First-principles data

Compound & Symmetry & System & Method & Result & experimental value \\
\hline
Mo3Rh2Ni & P-6m2 & - & GGA-PBEsol & single-crystal elastic constant C33 491.4 GPa; single-crystal elastic constant C44 122.2 GPa; νH 0.348; polycrystalline longitudinal elastic wave velocity vl 6.023 km/s; transverse acoustic velocity vT in polycrystalline form 2.905 km/s; ΘD (elastic) 404.5 K & - \\
CrAs2 & C2/m, No. 12 & +3% axial strain in the [001] direction & OFR2 & electronic DOS in a window of about ±0.2 eV centered on the Fermi energy 0.351 states/eV per atom; energy difference ΔE with respect to the unstrained lattice 8.606 meV/atom; uniaxial stress (tension positive) 6.397 GPa & - \\
NbVF6 & I4/mmm, No. 139 & +0.5% axial strain in the [110] direction & GGA-PBEsol & mean atomic volume 15.8 Å³/atom & - \\
cubic BAs & F-43m, No. 216 & +2% axial strain in the [001] direction & DSH & theoretical VBM–CBM gap 1.71 eV & unstrained BAs (cubic (zinc blende), F-43m): band gap = 1.82 eV (single crystal, 300 K, UV-visible absorption) \\
Pb2Ge2STe3 & R3m, No. 160 & +3.6% equibiaxial strain in (0001) & GGA-PBEsol & theoretical smallest valence-to-conduction band gap at the same k-point 0.519 eV & - \\
CuIrSnS4 & Imma, No. 74 & - & LDA & theoretical VBM–CBM gap 0.65 eV & - \\
Li7TaO6 & R3, No. 146 & +2.4% axial strain in the [0001] direction & GGA-PBEsol & lowest zone-centre optic mode frequency (negative when imaginary) 183.0 cm^-1; direction-averaged optical dielectric constant 3.482; directionally averaged long-wavelength refractive index 1.866; optical birefringence (extraordinary minus ordinary) 0.065 & - \\
Nb2NiSi2 & P4/mbm, No. 127 & - & r²SCAN+rVV10 & E_f -0.57 eV per atom & - \\
BaZrAsPO8 & Cm, No. 8 & - & r²SCAN & mean atomic volume 15.5 Å³/atom & - \\
RhTaO4 & I41md, No. 109 & - & r²SCAN & mean atomic volume 11.2 Å³/atom & - \\
Nb3CN2 & Amm2, No. 38 & - & HSE06 & bulk modulus B0 301 GPa & - \\
KNaZn2P2 & P-3m1, No. 164 & - & GGA-PBEsol & mean atomic volume 21.6 Å³/atom & - \\